When a (101̄0) slab of LiSbF₆ (lithium hexafluoroantimonate) (R3̄) (4.5 Å thick) is calculated with HISS+SOC, the E_vac − E_VBM is 8.51 eV.
When the (10-11) surface of Cs2Sb2Al2O7 (P-3m1) (8.7 Å film) is calculated with TASK, the E_vac − E_VBM is 4.31 eV.
We ran r²SCAN on a nanosheet of SnS (tin monosulfide) (Cmc2₁) (3 monolayers) and found that its E_vac − E_VBM is 4.80 eV. Experiment gives SnS (Pnma) an ionisation energy of 4.71 eV (single crystal, 300 K, XPS).
We ran r²SCAN on a nanosheet of In₆TeS₂Se₃ (Cm) (layer number N = 1) (remark: doubtful) and found that its E_vac − E_VBM is 6.01 eV.
When LiRhSe₂ (101̄0) (P3̄m1) (13.0 Å thick) is calculated with r²SCAN, the E_vac − E_VBM is 5.45 eV.
When a (0 0 1) slab of Sr₂SiO₄ (strontium orthosilicate) (Fddd) (16.1 Å thick) is calculated with HSE, the E_vac − E_VBM is 6.78 eV.
We ran GGA-PBEsol on the (11-20) surface of HgZnS2 (R3m) (4.0 Å film) and found that its E_vac − E_VBM is 5.88 eV.
We ran HSE on the (100) surface of AgIn2PSe2 (I-4m2) (8.4 Å film) and found that its E_vac − E_VBM is 4.99 eV.
We ran rVV10 on a nanosheet of GeSe (germanium selenide) (R3̄m) (layer number N = 1) (remark: doubtful) and found that its E_vac − E_VBM is 5.74 eV. As measured, GeSe (orthorhombic (GeS-type, Pnma)) has an ionisation energy of 5.47 eV (photoemission).
We ran HISS+SOC on a nanosheet of TiSnPtSe₆ (P312) (4 monolayers) and found that its E_vac − E_VBM is 6.21 eV.
We ran r²SCAN+D3(BJ) on a nanosheet of ZrV₂SnSe₈ (C2) (2 monolayers) and found that its E_vac − E_VBM is 5.86 eV.
We ran HISS on CsRbTlBi (0 1 0) (Imm2) (9.4 Å thick) and found that its E_vac − E_VBM is 2.38 eV.
We ran optB88-vdW on ordered Sc₀.₅Al₀.₅N (1 0 0) (P4/nmm) (12.3 Å thick) and found that its E_vac − E_VBM is 4.18 eV.
We ran TASK on the (010) surface of NaHClBr (Cm) (4.4 Å film) and found that its E_vac − E_VBM is 7.64 eV.
When a sheet of Pb2CdO2I2 is calculated with LDA, the E_vac − E_VBM is 5.91 eV.
We ran LDA on ordered PbSnS₁.₅Se₀.₅ (1 1 0) (P4mm) (11.7 Å thick) and found that its E_vac − E_VBM is 4.65 eV.
We ran r²SCAN on ZnSb₂ (0 0 1) (P2₁/c) (8.6 Å thick) and found that its E_vac − E_VBM is 4.69 eV.
When a (1 0 0) slab of RbIO₃ (rubidium iodate) (Pmn2₁) (12.6 Å thick) is calculated with LDA, the E_vac − E_VBM is 6.18 eV.
We ran vdW-DF3-opt2 on ordered Rb₀.₅Li₀.₅Br (1 0 0) (Immm) (6.4 Å thick) and found that its E_vac − E_VBM is 5.88 eV.
We ran HSE on RbScGeBr₆ (112̄0) (P312) (14.0 Å thick) and found that its E_vac − E_VBM is 7.03 eV.
When a nanosheet of Li₂ReBr₆ (P3̄1m) (2 monolayers) is calculated with HSE (remark: not the ground state), the E_vac − E_VBM is 7.37 eV.
When a sheet of BiAs3S6 (P21/m) (2 layers) is calculated with r²SCAN+D3(BJ), the E_vac − E_VBM is 5.32 eV.
We ran GGA-PBEsol on BaScAuTe₃ (0 0 1) (P2₁/m) (9.6 Å thick) and found that its E_vac − E_VBM is 4.81 eV.
When YAgSSe (0001) (R3̄m) (10.9 Å thick) is calculated with MS1, the E_vac − E_VBM is 6.22 eV.